Ta4O (114) surface (I4/mmm, No. 139) | DFT (PBEsol) | workfunction: 3.86 eV
V2Mo6MnFe (10-10) surface (R3m, No. 160) | r2SCAN meta-GGA | surface energy γ: 2.89 J m⁻²
Cu2TaNb3O11 (P-1, No. 2) | r2SCAN+U | net magnetization: 0.00 μB per atom
V3P5 (Cm) | r2SCAN meta-GGA | reflectance at a wavelength of 58.4 nm from time-dependent density functional theory: 40.4 % | reflectance at a wavelength of 30.4 nm from time-dependent density functional theory: 0.13 % | absorption length at 58.4 nm (TDDFT): 11.9 nm | absorption length at 30.4 nm (TDDFT): 49.9 nm
Re2C (10-11) surface (P6_3/mmc, No. 194) | r2SCAN meta-GGA | surface energy γ: 3.84 J m⁻²
CoNi2Si6 (Cmcm, No. 63) | DFT (PBEsol) | net magnetization: 0.00 μB per atom
MgBeS2 (I-42d, No. 122) | r2SCAN meta-GGA | net magnetization: 0.00 μB per atom
BSCl (P6_3mc, No. 186), temperature: 300, grain: 20 | Boltzmann equation in r2SCAN+rVV10 | average lattice thermal conductivity at 300 K from the Boltzmann transport equation with r2SCAN: 33.09 W/m-K | lowest principal lattice thermal conductivity at 300 K from the phonon Boltzmann equation with r2SCAN force constants: 2.32 W/m-K | r2SCAN Boltzmann-transport lattice thermal conductivity anisotropy (highest/lowest direction) at 300 K: 20.88 | mean phonon Γ/ω at 300 K (r2SCAN BTE): 0.64 % | fraction of the phonon thermal conductivity carried by interband tunneling at 300 K (r2SCAN BTE): 0.12 % | average lattice thermal conductivity at 300 K for a grain size of 20 nm (BTE, r2SCAN): 11.05 W/m-K
β-gallium(III) oxide | r2SCAN meta-GGA | V/N: 10.5 Å^3/atom; vs measured: volume 10.44 Å³/atom (273 K, diffraction)
MgHfZrN3 (C2/m) | r2SCAN meta-GGA | ρ: 8.13 g/cm3 | energy above the lowest-energy combination of other phases: 38 meV atom⁻¹ | cohesive energy per atom: 6.42 eV per atom | DOS at E_F: 0.21 per eV per atom
Li4Au2Te3 (P-3m1, No. 164) | r2SCAN+D4 | ρ: 6.55 g/cm3 | energy above the lowest-energy combination of other phases: 91 meV atom⁻¹
stannite CuZn2GaS4, temperature: 300 | r2SCAN meta-GGA | c-axis lattice thermal conductivity at 300 K from the Boltzmann transport equation with r2SCAN: 16.61 W/m-K
zircon-type hafnium orthosilicate, temperature: 300 | r2SCAN meta-GGA | lattice thermal conductivity along the most conductive direction at 300 K (BTE, r2SCAN): 22.23 W/m-K | mean κ_lat at 300 K with no phonon–isotope scattering (r2SCAN phonon BTE): 20.41 W/m-K | four-phonon scattering fraction for heat-carrying modes at 300 K from the Boltzmann transport equation with r2SCAN: 3.4 % | phonon mean free path at 50% cumulative lattice thermal conductivity at 300 K (BTE, r2SCAN): 87.7 nm | aa component of the lattice thermal conductivity tensor at 300 K (BTE with r2SCAN force constants): 19.29 W/m-K | κ_lat,b (300 K, BTE, r2SCAN): 19.29 W/m-K; vs measured: thermal conductivity 13.3 W/(m K) (polycrystal, 97.6% dense, 303 K, laser flash and hot disk)
U2Mo2C3 (C2/m, No. 12), wavelength: 633, thickness: 10 | DFT (PBEsol) | average 400–700 nm optical absorption per particle volume for a small spherical nanoparticle in water: 11.4 μm² per μm³ | average 700–1350 nm optical absorption per particle volume for a small spherical nanoparticle in water: 4.0 μm² per μm³ | average interband ε_2 from 800 to 2500 nm: 51.4
CuPd2Ir3O6 (P-3m1), (10-11) surface | r2SCAN meta-GGA | workfunction: 5.65 eV
HZO (P-4m2, No. 115) | DD-r2SCANH with spin-orbit coupling | computed E_g: 6.70 eV